Computed values

When Zn<sub>6</sub>Ti<sub>3</sub>Si<sub>2</sub>Ge in C2/m is calculated with HSE06, the formation enthalpy is -0.31 eV atom⁻¹.
When zinc blende BP (-0.8% axial strain in the [001] direction) is calculated with GFN1-xTB (tight binding), the strain energy per atom is 0.618 meV atom⁻¹ and the σ (uniaxial, tension positive) is -2.086 GPa.
We ran PBEsol on SrGeAs<sub>2</sub>O<sub>8</sub> in C2/m and found that its Hill shear modulus is 46.38 GPa, its Young's modulus (Voigt–Reuss–Hill average) is 113.5 GPa, its Poisson's ratio (Hill) is 0.223, its longitudinal sound speed in the polycrystalline material is 5.311 km s⁻¹ and its polycrystalline transverse sound velocity is 3.170 km s⁻¹.
When PdNiIn2 in Fm-3m is calculated with LDA, the formation enthalpy is -0.32 eV atom⁻¹.
When Sc6InGa2S3 in C2/m is calculated with HSE06, the atomic volume is 19.7 Å³/atom.
We ran r2SCAN+rVV10 on SrPdSb in P63/mmc and found that its N(E) within ~0.2 eV of E<sub>F</sub> is 0.754 states/eV per atom.
When orthorhombic SiSe<sub>2</sub> in Ibam (at 2 GPa) is calculated with r2SCAN+D3(BJ), the wavenumber of the lowest-lying optical phonon at the Brillouin zone centre (negative if imaginary) is 71.40 cm-1, the orientation-averaged phonon thermal conductivity at 300 K is 6.588 W/(m K) and the average κ<sub>L</sub> at 300 K (isotopically pure) is 6.955 W/(m K).
As measured, AlNi (Pm-3m) has a volume of 11.96 Å³/atom (diffraction). When AlNi in Imma is calculated with PET-MAD-S 1.6 (machine-learned potential), the atomic volume is 11.8 Å³/atom.
We ran PET-OMAD-S (machine-learned potential) on NbTa<sub>2</sub>VC<sub>4</sub> in Pmmm and found that its compression modulus is 294 GPa.
We ran HSE06 on AgS in C2/m (remark: doubtful: it relaxed to a cell whose proportions differ from the given one's by over 8%) and found that its computed energy band gap is 0.00 eV.
When ordered Hf<sub>0.5</sub>Ti<sub>0.5</sub>S<sub>2</sub> in P-3m1 (+3.6% biaxial strain parallel to (0001)) is calculated with LDA, the computed smallest direct gap is 0.153 eV.
We ran PBEsol on MnScAsO in P4/nmm and found that its net magnetic moment μ is 0.38 Bohr magnetons per atom.
We ran PBEsol on IrCoNi2Si2 in P4mm (on the lattice of IrPdNi2Si2) and found that its wavenumber of the lowest-lying optical phonon at the Brillouin zone centre (negative if imaginary) is 84.73 cm-1.
When InBiO<sub>3</sub> in R3c is calculated with PBEsol, the computed energy band gap is 3.04 eV.
Experiment gives PtSi (Pnma) a volume of 14.95 Å³/atom (diffraction). We ran PET-MAD-S 1.6 (machine-learned potential) on PtSi in Pm-3m and found that its atomic volume is 14.3 Å³/atom.
We ran HSE06 on CrTiZr<sub>2</sub>Hf<sub>4</sub>N<sub>4</sub> in Imm2 and found that its N(E) within ~0.4 eV of E<sub>F</sub> is 0.381 states/eV per atom, its spin polarization ratio near the Fermi energy is 22.48 % and its largest atomic spin magnetic moment is 2.917 μ_B.
When InIrZrMg in F-43m (+3% biaxial strain parallel to (001)) is calculated with HSE06, the atomic volume is 18.2 Å³/atom.
We ran HSE06@PBE on YAlAs2 in P3m1 and found that its computed smallest direct gap is 1.921 eV.
When HfAg5 in P4/mmm (+2% biaxial strain in the (001) plane) is calculated with optB88-vdW (remark: doubtful), the strain energy per atom is 3.874 meV atom⁻¹.
We ran PBEsol on TaCoCuAl in Pmm2 and found that its N(E) within ~0.2 eV of E<sub>F</sub> is 0.677 states/eV per atom, its average Fermi velocity is 3.186 10⁵ m/s, its ħω_p (directional average) is 4.474 eV and its direction-averaged resistivity scaling figure of merit (ρ<sub>0λ</sub>) is 10.40 10⁻¹⁶ Ω m².
When Sn<sub>5</sub>Si in P-62m is calculated with HSE06, the computed energy band gap is 0.00 eV.
We ran HSE12 on Bi<sub>2</sub>In<sub>4</sub>Ca in C2/m and found that its atomic volume is 28.3 Å³/atom.
When ZnSr<sub>4</sub> in Pm-3m is calculated with PET-OMat-S (machine-learned potential), the compression modulus is 14 GPa.
We ran r2SCAN on V3Mo3Sn2 in R32 (on the lattice of V3Mo3Ge2) and found that its intrinsic resistivity at 300 K is 36.5 μΩ-cm.
We ran PBEsol on NiCo<sub>3</sub>Fe<sub>8</sub> in C2/m and found that its ρ is 8.534 g/cm3, its mean nearest-neighbor separation is 2.423 Å, its lattice parameter a is 7.914 Å, its cell parameter along the b axis is 7.911 Å, its lattice parameter c is 4.680 Å and its β (conventional cell) is 115.0 °.
We ran revTPSS on NbTaLi<sub>2</sub>O<sub>6</sub> in Amm2 (remark: doubtful) and found that its electron effective mass m* is 2.77 mₑ.
We ran GAM on GaYH<sub>6</sub> in R-3m (at the lattice parameters of YRhH<sub>6</sub>) and found that its N(E) within ~0.2 eV of E<sub>F</sub> is 0.066 states/eV per atom.
We ran SG4 on CuNiRhZr in Pmmm and found that its atomic volume is 13.8 Å³/atom.
When SrCaGe2Se4 in P2/m (-1.2% biaxial strain in the (001) plane) is calculated with PET-OMat-S (machine-learned potential), the atomic volume is 25.8 Å³/atom.
We ran HISS on Mo<sub>4</sub>TiNb in P3m1 and found that its computed energy band gap is 0.00 eV.
When SnPb<sub>2</sub>MgSe<sub>4</sub> in P2/m is calculated with PBEsol, the computed energy band gap is 0.00 eV.
We ran r2SCAN on RbSrTlCl6 in P312 (on the lattice of CsSrTlCl6) and found that its wavenumber of the lowest-lying optical phonon at the Brillouin zone centre (negative if imaginary) is 29.44 cm-1, its one-third of the trace of the high-frequency dielectric tensor is 2.465, its static refractive index n(0) averaged over directions is 1.570 and its birefringence Δn (n<sub>e</sub> − n<sub>o</sub>) is -0.091.